Simulation summary

Rb2WBr6 (Fm-3m) by r2SCAN => critical tensile strain ε_c at peak stress 2 %, ideal tensile strength along ⟨100⟩ 0.111 GPa
BaSn3 (I4/mmm) by r2SCAN => theoretical VBM–CBM gap 0.0 eV [observed: BaSn3 (P63/mmc): band gap = 0 eV (metallic, no gap)]
Ac2IrBr (R-3m) by r2SCAN => compression modulus 44 GPa
NaCaIrH6 (F-43m) by r2SCAN => volume 10 Å3/atom
K2CuAs (Cmcm) by r2SCAN+rVV10 => total magnetic moment per atom 0.0 μB per atom
Ti2NbPd (P4/mmm) by r2SCAN => theoretical VBM–CBM gap 0.0 eV
Tl8S3I2 (221) (C2/m) by r2SCAN+rVV10 => surface energy γ 0.2 J/m2
Mn2Rh (001) (I4/mmm) by r2SCAN => surface energy γ 1.6 J/m2
SrV4O9 (P4/n) by r2SCAN+U => compression modulus 55 GPa
VWC (P3m1) by r2SCAN => compression modulus 286 GPa
Zr5Au3 (P4/mmm) by r2SCAN (remark: the magnetic order is undecided) => total magnetic moment per atom 0.0 μB per atom
ScNi2Ge3 (I4/mmm) by PBEsol => modulus of elasticity in shear 54 GPa, E 142 GPa
Co5Ir3 (20-1) (C2/c) by r2SCAN => E_vac − E_F 5.1 eV
Hg2CdTe3 (Cc) by HSE06 => theoretical VBM–CBM gap 0.5 eV
scheelite SrWO4 (I41/a) by the RPA on the bulk modulus (on r2SCAN's orbitals) => B_0 (RPA) 70.1 GPa [observed: bulk modulus = 64 GPa]
Cu(AsF6)F (Imma) by r2SCAN+U => highest magnetic moment on any atom 0.80 Bohr magnetons, magnetisation μ_0M 0.00 T, lowest energy among non-FM spin configurations, referenced to FM -18 meV per magnetic atom
PdSn (Pm-3m) by r2SCAN => total magnetic moment per atom 0.0 μB per atom
HgIn2Se4 (I-4) by HSE06 => theoretical VBM–CBM gap 1.4 eV [observed: band gap = 1.45 eV]
Mg3Ni (310) (P4_2/mnm), spin-restricted by r2SCAN => E_vac − E_F 3.7 eV
Sr3TiO5 (Pmmn), spin-restricted by r2SCAN+rVV10 => theoretical min. direct gap 3.24 eV
RhSi (Pnma) by r2SCAN+rVV10 => formation enthalpy -0.8 eV/atom [observed: RhSi (P213): formation enthalpy = -122.17 kJ/mol]
layered LiCoO2 (R-3m) by r2SCAN => formation enthalpy -1.8 eV/atom [observed: formation enthalpy = -679.6 kJ/mol (powder, 300 K)]
Mn3GaC (Pm-3m) by r2SCAN+DMFT at 600 K with a fixed double counting, paramagnetic => theoretical paramagnetic-phase band gap from dynamical mean-field theory 0.0 eV, maximum DMFT instantaneous local moment √⟨m_z²⟩ 2.78 Bohr magnetons
Li2B2Se5 (C2/c) by diffusion Monte Carlo on cohesion (with LDA's fixed nodes) => DMC cohesive energy 3.79 eV/atom
V3N2 (Pmn2_1) by r2SCAN => compression modulus 225 GPa
Na2MnTiS4 (P2/m) by HSE06 => volume 19 Å3/atom
h-W2N3 by r2SCAN => volume 12 Å3/atom
rocksalt LiH (100) by r2SCAN => surface energy γ 0.4 J/m2
SrRu3O9 (C2/m) by r2SCAN => highest magnetic moment on any atom 0.96 Bohr magnetons, magnetisation μ_0M 0.00 T, Fermi-level spin polarization magnitude 0.00 %
Sc4Fe3Ga16 (P4/mmm) by r2SCAN => highest magnetic moment on any atom 1.96 Bohr magnetons, magnetisation μ_0M 0.00 T, Fermi-level spin polarization magnitude 0.00 %, lowest energy among non-FM spin configurations, referenced to FM -75 meV per magnetic atom
PtSnS (P2_13) by HSE06, with r2SCAN's spin-orbit correction => theoretical absorber band gap in the cell 1.10 eV
Sc6Sb5Se (C2/m) by r2SCAN => N(E_F) divided by the mean N(E) on the emptier side 1.08, electronic density of states (DOS) averaged over the emptier side 0.21 per eV per atom